DFT results

Calculations on tetragonal Ta2Au9Ni intermetallic (space group No. 123) with vdW-DF-cx yield a density of electronic states g(E) within roughly 0.4 eV on either side of the Fermi level of 1.110 states/eV per atom.
Calculations on Rb2LiAuH6 (space group I4/mmm) with r2SCAN meta-GGA yield a ΔEf of -0.22 eV/atom.
Calculations on trigonal Zn4Hg2S3Se3 (space group No. 156) with HSE06 hybrid DFT yield a calculated band gap of 1.52 eV.
Calculations on tetragonal niobium ruthenium platinum silicide (Nb4Ru3PtSi8) (space group No. 121) with r2SCAN meta-GGA yield a calculated band gap of 0.00 eV.
Calculations on Co5Ir (space group P4/mmm) (-1.5% biaxial strain in the (001) plane) with DFT (PBEsol) yield a length of lattice vector a of 2.511 angstrom, a lattice parameter c of 10.44 angstrom, a mass density of 12.29 g/cm³, a mean nearest-neighbor separation of 2.453 angstrom, a min. Ir–1NN distance of 2.511 angstrom and a maximum first-shell Ir–neighbour separation r_max of 2.576 angstrom.
Calculations on triclinic Ta10Nb3 intermetallic (space group No. 2) with PET-MAD-S 1.6 (machine-learned potential) yield a Voigt–Reuss–Hill shear modulus of 29.99 GPa, a VRH Young's modulus of 83.45 GPa, a νH of 0.391, a vL (polycrystal) of 3.384 km/s, a transverse elastic wave velocity in the polycrystal of 1.430 km/s and a θD from the mean sound velocity of 183.0 K.
Measurements on BiS2 (monoclinic high-pressure phase, C2/m) find a band gap of 1.1 eV (powder, UV-Vis-NIR spectroscopy). With DFT-LDA, we obtain for monoclinic bismuth disulfide (space group No. 12) a calculated band gap of 0.97 eV.
As measured, unstrained SiO2 (amorphous, fused silica) has a band gap of 9.0 eV (298 K). Calculations on monoclinic silica (space group No. 14) (-3% biaxial strain in the (001) plane, other dimensions held) with HSE06 hybrid DFT yield a calculated band gap of 7.62 eV.